First-principles data

crystal, symmetry, theory, ε(0), experiment
LaSbS3, P21/c, r2SCAN and r2SCAN+rVV10, 16.6, -
CsZn2BO3Cl2, R32, r2SCAN meta-GGA, 4.8, -
MnSO3, R-3, r2SCAN+U and HSE06, 8.5, -
GaLaCaO4, Pnma, r2SCAN meta-GGA, 12.0, "GaLaCaO4 (alloy, I4/mmm): static permittivity 19.5 (microwave dielectric measurement)"
V4MgO10, P-1, r2SCAN+U and HSE06, 7.9, -
TiGeO4, I-4m2, r2SCAN meta-GGA, 16.4, -
Ca2PI, R-3m, r2SCAN and r2SCAN+rVV10, 11.0, -
ScLiSi2O6 pyroxene, C2/c, r2SCAN meta-GGA, 8.4, -
laurionite-type BaOHCl, -, r2SCAN meta-GGA, 12.1, -
olivine Mg2GeO4, -, r2SCAN meta-GGA, 7.5, -
Ca2Sr2SbAsO, I4mm, r2SCAN and r2SCAN+rVV10, 17.3, -
Sr3B2N4, Pm-3m, r2SCAN meta-GGA, 14.4, -
dehydrated dioptase (CuSiO3), -, PBEsol+U, 4.4, -
Sc2CaS4, Pnma, r2SCAN meta-GGA, 19.1, -
Rb2GeSi3O9, P63/m, r2SCAN meta-GGA, 6.7, -
Cu2Ba2O3, C2/m, r2SCAN meta-GGA, 10.0, -